1. hexagonal strontium carbonate (space group P6₃/m): r2SCAN meta-GGA volume 16.7 Å³ per atom; vs experiment: SrCO3 (Pnma): volume 12.76 Å³/atom (diffraction)